Simulation summary

Calculations on a neutral Pb vacancy defect (next to 4 S and 2 Se) in Sn2Pb3SSe4 (space group #139) (30-atom cell, from the pure elements) with HSE06 (remark: doubtful) yield a formation enthalpy of 1.85 eV.
With SevenNet-l3i5 (machine-learned potential), we obtain for AuNb5 (space group #65) an average volume per atom of 18.3 A^3/atom.
Calculations on Hf incorporated on the Ta sublattice in TaTi2Si6 (space group #21) (1 in 4) with rev-vdW-DF2 (remark: doubtful: it includes the strain energy of another functional's geometry) yield a substitution energy of 0.03 eV.
As measured, CaF2 (Fm-3m) has a band gap of 12.0 eV. With r2SCAN+rVV10, we obtain for CaF2 (space group Fm-3m) a calculated widest band gap in the vicinity of the Fermi level of 7.975 eV and a calculated E_gap (HOMO-LUMO) of 7.975 eV.
With HISS, we obtain for the (11-20) surface plane of GaIn3PSb3 (space group #160) (11.1 Å film) an ionisation energy of 5.21 eV.
Calculations on 3R-MoS2 (space group R3m) with LMBJ yield a calculated widest band gap in the vicinity of the Fermi level of 1.044 eV and a calculated E_gap (HOMO-LUMO) of 1.044 eV.
With r2SCAN, we obtain for the (11-20) surface plane of SnAlS2 (space group #166) (8.6 Å film) a work function φ of 5.38 eV.
With HSE06, we obtain for Cu3BiTe4 (space group Fmm2) a calculated E_gap of 0.00 eV.
Calculations on Ni incorporated on the Pt sublattice in PtFe3 (space group #223) (1 in 8) with r2SCAN yield a DOS within ~0.4 eV of EF of 0.526 states/eV per atom, a spin polarization ratio near the Fermi energy of -51.68 %, a total magnetic moment per cell of 72.86 Bohr magnetons and a largest local spin magnetic moment μ_spin of 2.950 Bohr magnetons.
Calculations on Bi substituting for Se (site 1 of 4) in Ti2Sn3S6Se4 (space group P3m1) (1 in 12) with r2SCAN+D3(BJ) yield a unit-cell parameter a of 3.615 Å, a unit-cell edge length c of 30.49 Å and a volume change per atom of 1.091 %.
Calculations on Ir3Hf5 (space group #193) with r2SCAN+SOC yield a DOS within ~0.4 eV of EF of 0.816 states/eV per atom.
With rev-vdW-DF2, we obtain for 1T-PtSe2 (space group #164) a DOS within ~0.4 eV of EF of 0.293 states/eV per atom.
Calculations on a neutral Cd-on-Zn antisite (site 1 of 4) in Cd3Zn5Te8 (space group Pmm2) (32-atom cell, from the pure elements) with LDA (remark: doubtful: it includes the strain energy of another functional's geometry) yield a formation enthalpy of -0.09 eV.
With r2SCAN, we obtain for the (100) surface plane of ThNCl (space group #129) (12.1 Å film) an ionisation energy of 4.70 eV.
Calculations on the (11-20) surface of Mg2YPd4Al (space group R-3m) (6.8 Å film) with HSE06 (remark: doubtful: it includes the strain energy of another functional's geometry) yield an E_surf of 1.11 J/m².
Calculations on LiRbBr2 (space group #71) with r2SCAN yield a unit-cell parameter a of 4.303 Å, a length of lattice vector b of 7.526 Å and a unit-cell edge length c of 15.58 Å.